Calculated properties

PW91 run on Pt2LaZn [P4/mmm] finished: electronic DOS in a window of about ±0.2 eV centered on the Fermi energy = 0.395 states/eV per atom, mean Fermi velocity ⟨vF⟩ = 6.317 10⁵ m/s, G_Hill = 26.98 GPa, polycrystalline Young's modulus (Hill) = 74.92 GPa, elastic modulus C11 = 123.9 GPa, elastic modulus C12 = 91.05 GPa
DFT (PBEsol) run on lead metaniobate [R3] (remark: doubtful) finished: conduction-band effective mass = 6.05 m₀
DFT (PBE) run on ordered ZnSn0.5Ge0.5N2 [Pc], -1% biaxial strain parallel to (010) finished: direction-averaged hole mass mh (harmonic mean) = 0.287 m₀, strain-induced change in total energy = 2.363 meV per atom, mean in-plane normal stress in the tension-positive convention = -2.822 GPa
DFT (r2SCAN) run on YScAlN3 [P3m1] finished: lattice parameter along the a axis = 3.194 angstrom, lattice constant c = 7.759 angstrom, mass density = 4.915 g cm⁻³, avg. NN distance rNN = 2.221 angstrom
DFT (PBE) run on Ti5Mo2C3N4 [Cm], +3% biaxial strain parallel to (001) finished: electronic DOS in a window of about ±0.4 eV centered on the Fermi energy = 0.439 states/eV per atom
vdW-DF run on ordered Hf0.5Zr0.5N [P4/mmm] finished: electronic DOS in a window of about ±0.2 eV centered on the Fermi energy = 0.333 states/eV per atom, mean Fermi velocity ⟨vF⟩ = 9.551 10⁵ m/s, G_Hill = 139.2 GPa, polycrystalline Young's modulus (Hill) = 348.8 GPa, elastic modulus C11 = 413.2 GPa, elastic modulus C12 = 188.3 GPa
DFT (PBE) run on ordered Ge0.1Si0.9 [R3m] finished: volume = 20.7 Å3/atom
AM05 run on Au2BiScO4 [P-3m1], +0.75% biaxial strain in the (0001) plane finished: calculated smallest direct gap = 1.925 eV
AM05 run on indium suboxide [Pn-3m] finished: electronic DOS in a window of about ±0.2 eV centered on the Fermi energy = 0.546 states/eV per atom, elastic modulus C11 = 69.09 GPa, elastic modulus C12 = 45.40 GPa, elastic modulus C44 = -10.03 GPa
DFT (LDA) run on TeSe [P3221], -1.6% biaxial strain parallel to (0001) (remark: without LO-TO splitting) finished: maximum zone-center phonon frequency (no LO-TO splitting) = 182 1/cm
PET-OMat-S (machine-learned potential) run on cobalt ferrite [Fd-3m], -1% biaxial strain parallel to (001) finished: volume = 11.1 Å3/atom
DFT (PBEsol) run on tin dioxide [Fd-3m] finished: volume = 28.6 Å3/atom; vs experiment: SnO2 (P42/mnm): volume 11.91 Å³/atom (diffraction)
PBE0@PBE run on MgCdZn2Te4 [Cm] finished: calculated E_gap = 2.59 eV
DFT (PBEsol) run on MnRhNiSn [F-43m] finished: volume = 14.2 Å3/atom
DFT (PBEsol) run on Ga4Al2N3P3 [P3m1], +1% biaxial strain parallel to (0001) finished: volume = 15.4 Å3/atom
rev-vdW-DF2 run on ordered Si2.5Ge0.5C2 [P3m1] finished: formation energy from the elements = -0.03 eV/atom
DFT (r2SCAN) run on Si4C3Ge [P-43m] finished: volume = 12.7 Å3/atom
PET-OMAD-S (machine-learned potential) run on ordered W0.25Mo0.75N [P-6m2] finished: elastic modulus C44 = 222.7 GPa
rVV10 run on molybdomenite (lead selenite), +1.6% biaxial strain parallel to (001) finished: distance from Se to its farthest first-shell neighbor = 1.755 angstrom, strain perpendicular to the (001) plane = -1.054 %
DFT (PBEsol) run on Nb2AgCu [P4mm] finished: electronic DOS in a window of about ±0.2 eV centered on the Fermi energy = 0.867 states/eV per atom, mean Fermi velocity ⟨vF⟩ = 3.536 10⁵ m/s
PBEsol0 run on h-scandium nitride [P63/mmc] finished: calculated E_gap = 2.16 eV; vs experiment: ScN (Fm-3m): band gap 0.9 eV
DFT (LDA) run on ZrCr4N5 [I4/mmm] finished: volume = 9.0 Å3/atom
DFT (PBE) run on Sc2Ru3Cu3C2 [P4mm] finished: electronic DOS in a window of about ±0.2 eV centered on the Fermi energy = 0.423 states/eV per atom
PET-OMat-S+D3(BJ) (machine-learned potential) run on NaMgLaMoO6 [F-43m] finished: volume = 11.9 Å3/atom